First-principles data

Within r2SCAN, the Cu-Zn-In compound Cu₅Zn₄In (P4/mmm) is found to have a crystallographic density D_x of 8.688 g cm⁻³, an average nearest-neighbor distance of 2.557 Å and a mean separation ⟨d⟩ between indium and its 14 closest neighbors of 2.908 Å.
Within r2SCAN+rVV10, the (010) face of Ca-Ni-Cu-Sn compound Ca₂NiCuSn₄ (Amm2) (6.5 Å thick) is found to have a density of states within about 0.2 eV of the Fermi energy of 0.543 states/eV per atom.
The (001) surface of Ti4SnTe8 (F-43m) (5.6 Å film) was studied in HSEsol, where its maximum site-projected spin moment equals 0.552 μ_B.
CsAg3Te2 (C2/m) was studied in HSE06, where its unit-cell edge length a equals 10.75 Å, its unit-cell edge length b equals 6.201 Å, its lattice parameter c equals 7.436 Å, its crystallographic density D_x equals 4.769 g cm⁻³, its average nearest-neighbor distance equals 2.888 Å and its mean separation ⟨d⟩ between cesium and its 6 closest neighbors equals 3.981 Å.
Within HSE06, a neutral Al vacancy in VAl12 (Im-3) (52-atom cell) is found to have a density of states within about 0.4 eV of the Fermi energy of 0.328 states/eV per atom, a spin polarization near E_F of -22.99 % and a maximum site-projected spin moment of 2.112 μ_B.
The (100) face of BaPd₂Sb₂ (barium palladium antimonide) (P4/nmm) (4.7 Å thick) was studied in r2SCAN+SOC (remark: doubtful: it includes the strain energy of another functional's geometry), where its surface formation energy equals 0.62 J/m2.
Within MACE-MPA-0 (machine-learned potential), a neutral Te vacancy (next to 2 Cd and 2 Zn) in CdZn2Te3 (C2221) (24-atom cell, from the pure elements) is found to have an E_form of 2.48 eV.
Within r2SCAN+SOC, the (100) face of InGa₂As₂Sb (I4̄m2) (10.5 Å thick) (remark: doubtful: it includes the strain energy of another functional's geometry) is found to have a surface formation energy of 0.59 J/m2.
Within vdW-DF2, a sheet of Ti3Te2 (I4/mmm) (1 layer) is found to have an E_f of -0.36 eV per atom.
A neutral antimony monovacancy in Ti₄SiC₂Sb (P6̄m2) (vs. pure elements, 32 atoms/cell) was studied in MS-B86bl (remark: doubtful: it includes the strain energy of another functional's geometry), where its E_form equals 0.93 eV.
Within PBEsol, the (010) face of Sr-Ag-Al compound Sr₂AgAl (P2₁/m) (7.0 Å thick) is found to have a density of states within about 0.2 eV of the Fermi energy of 0.751 states/eV per atom.
The (110) face of CuSbTe (Pnma) (8.2 Å thick) was studied in SCAN+rVV10, where its E_vac − E_VBM equals 4.93 eV.
A substitutional bromine impurity at the selenium site in NaAg₂TlSe₂ (sodium silver thallium selenide) (P3̄m1) (sublattice concentration 1/18) was studied in SCAN+rVV10 (remark: doubtful: it includes the strain energy of another functional's geometry), where its ΔE_sub equals -0.03 eV.
Within DD-RSH-CAM, a neutral tellurium monovacancy (next to 1 Cd, 1 Hg and 2 Zn) in CdHgZn₂Te₄ (cadmium mercury zinc telluride) (Amm2) (32-atom supercell) is found to have a computed widest band gap in the vicinity of the Fermi level of 1.807 eV and a computed occupied-unoccupied gap of 1.807 eV.
The (001) face of NiCuTe (nickel copper telluride) (P4/nmm) (11.5 Å thick) was studied in PBEsol+DMFT, where its computed electronic band gap equals 0.00 eV.
Sr2ZrTiO6 (C2/m) was studied in HSE06, where its computed widest band gap in the vicinity of the Fermi level equals 4.176 eV and its computed occupied-unoccupied gap equals 4.176 eV.
Within HSE06, the Pd-Ni-In compound PdNiIn₄ (Fmmm) is found to have a density of states within about 0.4 eV of the Fermi energy of 0.346 states/eV per atom.
The (100) face of Sc₄CP₂ (Pbam) (12.9 Å thick) was studied in SCAN+rVV10 (remark: doubtful: it includes the strain energy of another functional's geometry), where its surface formation energy equals 1.86 J/m2.
Within r2SCAN, Y₂Se₃ (yttrium sesquiselenide) (Fddd) is found to have a computed electronic band gap of 1.74 eV.
The (100) face of Sr-Mg-Zn compound Sr₃Mg₂Zn₇ (C2/m) (9.3 Å thick) was studied in r2SCAN, where its surface formation energy equals 0.70 J/m2.
Within PET-MAD-S 1.6 (machine-learned potential), Pb₅CdS₆ (lead cadmium sulfide) (P3̄m1) is found to have a frequency of the lowest Γ-point optical mode (negative values denote imaginary frequencies) of 27.81 cm^-1.
Within HSE06, a neutral hydrogen interstitial in Sc₃InS (scandium indium sulfide) (Pm3̄m) (40-atom supercell) is found to have a density of states within about 0.4 eV of the Fermi energy of 0.449 states/eV per atom.
Within r2SCAN, a neutral gallium monovacancy (site 3 of 4) in InGa₄N₅ (indium gallium nitride) (Cm) (30-atom supercell) is found to have an average outward movement of the atoms coordinating the defect site of 0.227 Å and a max. displacement of host atoms of 0.250 Å.
Within r2SCAN, a neutral zirconium monovacancy in a sheet of Hf₂ZrS₄Se₂ (36-atom supercell) is found to have a height difference Δz between the highest and lowest atoms of 3.665 Å, an average outward movement of the atoms coordinating the defect site of -0.128 Å and a max. displacement of host atoms of 0.821 Å.
A 2D form of VSe₂ (vanadium diselenide) (R3m) (1-layer slab) was studied in HSE06+D3, where its total magnetic moment per atom equals 0.33 Bohr magnetons per atom.
Within r2SCAN, a neutral lanthanum monovacancy in CsLaCdTe₃ (cesium lanthanum cadmium telluride) (Cmcm) (36-atom supercell) is found to have a total magnetization of the cell of 1 μ_B and a maximum site-projected spin moment of 0.137 μ_B.
Within MS0, Ta₅Si₃ (pentatantalum trisilicide) (Fmmm) is found to have a density of states within about 0.4 eV of the Fermi energy of 0.358 states/eV per atom.
Within HSE06, VWGe₄ (vanadium tungsten germanide) (P4/mmm) is found to have a density of states within about 0.2 eV of the Fermi energy of 0.285 states/eV per atom.
Within HSE06, Na substituting for In (site 1 of 2) in InSb-IV (Cmcm) (1 in 12) (remark: doubtful: it includes the strain energy of another functional's geometry) is found to have a ΔE_sub of -0.17 eV.
Nb substituting for Ag in Ag2CdSiS4 (Pmn21) (1 in 8) was studied in OFR2, where its computed widest band gap in the vicinity of the Fermi level equals 0.660 eV and its computed occupied-unoccupied gap equals 0.000 eV. When undoped Ag2CdSiS4 (Pmn21) is measured, the band gap is 2.56 eV (powder, diffuse reflectance).
La₂Zn₄SnGe₃ (lanthanum zinc tin germanide) (P4̄m2) was studied in PBEsol, where its density of states within about 0.4 eV of the Fermi energy equals 0.424 states/eV per atom.
A substitutional fluorine impurity at the nitrogen site (6-fold site) in W₂N₃ (ditungsten trinitride) (P6₃/mmc) (dopant: F, 16.7%) was studied in r2SCAN+rVV10, where its density of states within about 0.4 eV of the Fermi energy equals 0.450 states/eV per atom.